DFT results

* hexagonal TiZrWN3 (P-6): MS-B86bl heat of formation -0.96 eV per atom
* cubic Cs2AuI (Fm-3m): r2SCAN lowest zone-center optical phonon frequency (negative if imaginary) 37.14 1/cm
* ZnAl2O4 spinel, -0.5% (001) biaxial strain: PET-MAD-S 1.6 (machine-learned potential) mean κ_lat (T = 300 K) 27.07 W/mK, phonon thermal conductivity perpendicular to the c-axis at 300 K 27.69 W/mK, c-axis κ_lat at 300 K 25.82 W/mK, Tr(κ_L)/3 at 300 K with zero isotopic mass variance 27.90 W/mK [experiment: unstrained ZnAl2O4 (Fd-3m): thermal conductivity 27.3 W/(m K) (ceramic, 97.0% dense, xenon flash)]
* cubic YGaF6 (Fm-3m): RPA@r2SCAN heat of formation -3.57 eV per atom
* orthorhombic Fe2InPb (Imm2): SOGGA11 electronic density of states near the Fermi level (within about 0.4 eV) 0.785 states/eV per atom, DOS spin polarization near E_F -32.48 %, highest spin magnetic moment among all atomic sites 2.090 μ_B, mixing energy relative to FeIn and FePb in the P6/mmm structure -39.21 meV/atom
* monoclinic Ba2AuIn3 (Cm), -1.5% (001) biaxial strain: r2SCAN (remark: without LO-TO splitting) highest-frequency Γ mode without LO–TO splitting 147 1/cm
* Nb7Au (P4/mmm), at 8 GPa: HSE06 mean atomic volume 17.0 Å³ per atom
* rhombohedral PbSnO3 (R-3): HSE06 (remark: doubtful: it relaxed to a cell whose proportions differ from the given one's by over 8%) theoretical band gap E_g 4.50 eV [experiment: PbSnO3 (Fd-3m): band gap 2.8 eV (powder, UV-vis diffuse reflectance)]
* monoclinic Pb3GeSe8 (P2/m): HSEsol theoretical band gap E_g 0.00 eV
* Mg2Zn5STe6 (R3m): LC-ωPBE+SOC theoretical band gap E_g 5.75 eV
* CdRuPdIn (F-43m): PBEsol lowest zone-center optical phonon frequency (negative if imaginary) 145.3 1/cm
* orthorhombic Sc6AlN7 (Immm), -1.6% (001) biaxial strain: r2SCAN (remark: without LO-TO splitting) highest-frequency Γ mode without LO–TO splitting 730 1/cm
* cubic Ta2TiIr (Fm-3m): r2SCAN heat of formation -0.38 eV per atom
* rhombohedral Zr3SeS5 (R3): HSE06+D3 (remark: without LO-TO splitting) highest-frequency Γ mode without LO–TO splitting 334 1/cm
* TaW4Nb (Cmm2): PBEsol v_L (polycrystal) 4.957 km/s, v_t (polycrystal) 2.555 km/s, Θ_D (elastic) 336.3 K
* orthorhombic Si3C (Imm2), -4.5% (001) biaxial strain: CHGNet 0.3.0 (machine-learned potential) mean atomic volume 13.9 Å³ per atom
* AlB2P2As (I-4m2), +1.5% biaxial strain in the (100) plane: r2SCAN+D4 theoretical band gap E_g 0.76 eV
* tetragonal Sr2PdH4 (I4/mmm): PET-MAD-S 1.6 (machine-learned potential) single-crystal elastic constant C44 12.92 GPa, Poisson's ratio (Hill) 0.263, v_L (polycrystal) 3.808 km/s, v_t (polycrystal) 2.160 km/s, Θ_D (elastic) 291.0 K
* monoclinic Sc3In3Ga2N8 (P2/m), (010) plane strained biaxially by +2.4%, remaining dimensions unchanged: HSE06 theoretical band gap E_g 1.98 eV
* Lu2In (P63/mmc): HSE06 (remark: without LO-TO splitting) highest-frequency Γ mode without LO–TO splitting 141 1/cm
* monoclinic K2CaMg2Te4 (C2/m): MACE-MPA-0 (machine-learned potential) B_0 18 GPa
* orthorhombic Sc2HfN (Immm), (001) plane strained biaxially by +2.4%, remaining dimensions unchanged: PET-OMat-S (machine-learned potential) (remark: without LO-TO splitting) highest-frequency Γ mode without LO–TO splitting 467 1/cm
* WMoGe2Si2 (Cm): PBEsol heat of formation -0.32 eV per atom
* PbZn3Se3Te (P3m1): PET-OMat-S (machine-learned potential) (remark: without LO-TO splitting) highest-frequency Γ mode without LO–TO splitting 196 1/cm